Simulation summary

HfTiO<sub>4</sub> (C2/m, no. 12), (001) slab, 14.4 Å thick; DFT-PBEsol; ionization energy 6.2 eV
Mo (Im-3m), (110) surface, 8.9 Å film; MACE-MPA-0 (machine-learned potential); surface energy 2.8 J/m2; vs observed: Mo (Im-3m): mean surface energy = 1.96 J/m² (at melting point)
CoNiCu (P3m1, no. 156); DFT-PBEsol; lattice constant a 2.463 Å; lattice constant c 6.101 Å
ScInN<sub>2</sub>, (11-20) slab, ~7 Å thick, outermost Sc replaced by Al; RPBE; electron affinity 3.9 eV
NiCu<sub>2</sub> (Immm, no. 71); DFT-r2SCAN; density of states within about 0.2 eV of the Fermi level 0.545 states/eV per atom; mean Fermi velocity 4.870 10⁵ m/s
C (R-3m, no. 166), substitutional Ga atom (Ga<sub>C</sub>), (111)-oriented, in-plane biaxial strain of +0.5%, 1 of 32 sites doped; SevenNet-0 (machine-learned potential); substitution energy 5.0 eV
Ta<sub>3</sub>Ga<sub>2</sub> (P4/mbm, no. 127); DFT-PBE; lattice constant a 6.925 Å; lattice constant c 3.518 Å
HfZr (P-6m2, no. 187), (11-20) slab, 9.5 Å thick; DFT-PBEsol (remark: doubtful); density of states within about 0.2 eV of the Fermi level 0.905 states/eV per atom
Sn<sub>2</sub>SeTe (R-3m, no. 166), (11-20) slab, 6.6 Å thick; DFT (LDA); work function 4.6 eV
ZrAsP (Pmc2<sub>1</sub>, no. 26); DFT-PBEsol; density 6.243 g/cm³; mean distance to the nearest neighbour 2.647 Å; lattice constant a 3.578 Å; lattice constant b 8.876 Å; lattice constant c 6.604 Å; mean distance from As to its 7 nearest neighbours 2.732 Å
NbMoCN (R3m, no. 160), W dopant on a Mo site (W<sub>Mo</sub>), 1 of 7 replaced; DFT-PBE; substitution energy 0.3 eV
CdZnSSe (P3m1, no. 156), (11-20) slab, 8.2 Å thick; PBE0@PBE; computed smallest direct gap 3.525 eV; vs observed: Cd0.5Zn0.5S0.5Se0.5 (wurtzite, P63mc): band gap = 2.45 eV (film, 300 K, optical transmission)